Simulation summary

double perovskite LiLa2RuO6, -0.75% biaxial strain parallel to (010) by HSE06@PBE => highest spin magnetic moment among all atomic sites 1.919 Bohr magnetons; vs observed: unstrained LiLa2RuO6 (P21/c): ordered moment = 2.2 μB (for Ru, give or take 0.2, by neutron diffraction)
AuSn8Sb (C222), +1.5% biaxial strain in the (100) plane by GGA-PBEsol => computed bandgap energy 0.00 eV
Al9 Gd1 Ni3 (R32) by PBE+U => formation energy -0.52 eV/atom
Ge1 Si5 V1 W2 (I4mm) by PET-OMat-S (machine-learned potential) => formation energy -0.30 eV/atom
BaSrHfPbO6 (Pmm2) by r²SCAN (remark: doubtful) => volume per atom 14.8 Å³/atom
Cd1 Mn1 Se2 (R-3m), uniaxially strained by -1.5% along [0001] by GGA-PBE => mean transverse normal strain 0.494 %
O4 Si1 Sn1 (C2221) by PET-OMat-S (machine-learned potential) => incompressibility 13 GPa
Ga1 N3 Sc2 (C2/m) by GGA-PBEsol => formation energy -1.40 eV/atom
Mg3 Mn1 O4 (C2/m), uniaxially strained by -0.75% along [001] by rigid-ion Morse (force field) => volume per atom 9.8 Å³/atom
PtSSe (P63mc) by PBE+D3(BJ) => mass per unit volume 9.043 g/cc, average nearest-neighbour interatomic distance 2.484 Å, lattice parameter along the a axis 3.486 Å, c 10.68 Å, average distance from the Pt site to its 6 nearest neighbors 2.503 Å
Al2 Pt1 Ti1 (Pmc21) by SCAN (remark: doubtful: it includes the strain energy of another functional's geometry) => formation energy -0.75 eV/atom
MoTe2, sheet by SCAN => E_vac − E_VBM 4.99 eV
Co3 Ni3 Pt1 W1 (P-4m2), +2% axial strain along [110] at fixed cross-section by GGA-PBEsol => electronic DOS in a window of about ±0.2 eV centered on the Fermi energy 1.100 states/eV per atom, spin polarization near the Fermi level -45.31 %, highest spin magnetic moment among all atomic sites 0.953 Bohr magnetons, strain-induced change in total energy 6.113 meV atom⁻¹, applied uniaxial stress (σ > 0 for tension) 8.489 GPa
Co1 Mg1 O2 (P3m1), in the MgMnO2 lattice by PET-OMat-S (machine-learned potential) => Hill shear modulus 39.59 GPa, polycrystalline Young's modulus (Hill) 103.8 GPa, elastic constant C11 154.3 GPa, elastic constant C12 78.47 GPa, elastic constant C13 54.75 GPa, elastic constant C33 141.9 GPa
L12 Ni3Pt by revTPSS => volume per atom 11.7 Å³/atom
Y6ScInN8 (C2/m), +1.5% uniaxial strain along [100] by SevenNet-0 (machine-learned potential) => strain-induced change in total energy 2.339 meV atom⁻¹, applied uniaxial stress (σ > 0 for tension) 3.543 GPa
HfTiO4 (hafnium titanate) (Cm) by HSE => computed bandgap energy 4.70 eV; vs observed: HfTiO4 (orthorhombic, Pbcn): optical gap = 3.42 eV (film, as deposited, indirect allowed transition, XPS Hf:Ti 0.48:0.52, optical absorption)
Co5 Cu1 (P-62m) by WC => electronic DOS in a window of about ±0.2 eV centered on the Fermi energy 0.732 states/eV per atom, spin polarization near the Fermi level -57.75 %, highest spin magnetic moment among all atomic sites 1.641 Bohr magnetons
cubic caesium calcium chloride by HSEsol => computed bandgap energy 6.50 eV
Co1 Mn1 Ni6 (C2/m) by GGA-PBE => electronic DOS in a window of about ±0.2 eV centered on the Fermi energy 1.309 states/eV per atom, spin polarization near the Fermi level -63.83 %, highest spin magnetic moment among all atomic sites 3.269 Bohr magnetons
HfPtS2Se2, sheet by GGA-PBEsol => E_vac − E_VBM 5.48 eV
Hf1 O4 Pb1 (Cmmm) by DFT-LDA => formation energy -2.49 eV/atom
Ag1 P3 (Pm-3m) by GGA-PBE => volume per atom 16.3 Å³/atom
Se4 Sn1 V1, two-dimensional crystal by vdW-DF-cx => electronic DOS in a window of about ±0.2 eV centered on the Fermi energy 0.467 states/eV per atom